C2 Ge1 Nb6 Sn1 (Amm2, no. 38) / MS-B86bl / average volume per atom: 15.4 Å³/atom
Ta1 W5 (C2/m, no. 12) / EAM (force field) / average volume per atom: 16.1 Å³/atom
Al1 Lu1 O8 Ta2 (P2, no. 3) / PBEsol / average volume per atom: 11.3 Å³/atom
LiC2HO2 (P-1, no. 2) / optB88-vdW / average volume per atom: 9.8 Å³/atom [lab value: volume = 9.79 Å³/atom (120 K, diffraction)]
Hf3 Pd2 Zr1 (P4mm, no. 99) / PBEsol / average volume per atom: 19.0 Å³/atom
CaY2Cu (P4/mmm) / PBEsol / average volume per atom: 27.8 Å³/atom
Ag5 Ir1 Ni1 (Cm, no. 8) / HSE06 / average volume per atom: 15.9 Å³/atom
Mn1 Pb2 Zr6 (P-62m, no. 189) / HISS / average volume per atom: 22.0 Å³/atom
La2FeGaC (P4/mmm) / rMS-RPBEl (remark: doubtful) / average volume per atom: 21.4 Å³/atom
tetragonal SiS2 (I-42d) / vdW-DF3-opt2 / average volume per atom: 21.5 Å³/atom [lab value: volume = 21.34 Å³/atom (diffraction)]
Na9 Ta1 Te12 V2 (P3m1, no. 156) / r2SCAN / average volume per atom: 31.5 Å³/atom
Cd3 Hg2 S2 Te8 Zn5 (P1, no. 1) / Stillinger-Weber (force field) / average volume per atom: 29.0 Å³/atom
TaMoAs2 (P-3m1) / PBEsol / average volume per atom: 16.3 Å³/atom
Mg3 Se4 Sn1 (I-42m, no. 121) / PET-OMAD-S (machine-learned potential) / average volume per atom: 28.7 Å³/atom
CdF2 (P42/mnm) / r2SCAN / average volume per atom: 15.3 Å³/atom [lab value: CdF2 (Fm-3m): volume = 13.03 Å³/atom (diffraction)]
Ge2 P6 Si1 Zn3 (C2, no. 5) / MACE-MPA-0 (machine-learned potential) / average volume per atom: 20.3 Å³/atom
Co2 Ge4 Ti3 (C2/m, no. 12) / PET-OMat-S (machine-learned potential) / average volume per atom: 14.9 Å³/atom
Si2 Ti1 Zr1 (Pmn21, no. 31) / MACE-MPA-0 (machine-learned potential) / average volume per atom: 16.2 Å³/atom
N2 Sc1 Ta1 (P63/mmc, no. 194) / PBEsol / average volume per atom: 10.6 Å³/atom
Mg1 Zn2 Zr1 (Fm-3m, no. 225) / PBEsol / average volume per atom: 17.1 Å³/atom
Ba1 Fe1 P2 W1 (I-4m2, no. 119) / PET-OMat-S (machine-learned potential) / average volume per atom: 20.0 Å³/atom
corundum-type gallium oxide / PBEsol / average volume per atom: 9.7 Å³/atom [lab value: Ga2O3 (C2/m): volume = 10.44 Å³/atom (273 K, diffraction)]
Ni2 Pd1 Pt1 Si2 (P4mm, no. 99) / r2SCAN / average volume per atom: 12.6 Å³/atom
Ba2MgS2I2 (I4/mmm) / LDA / average volume per atom: 29.7 Å³/atom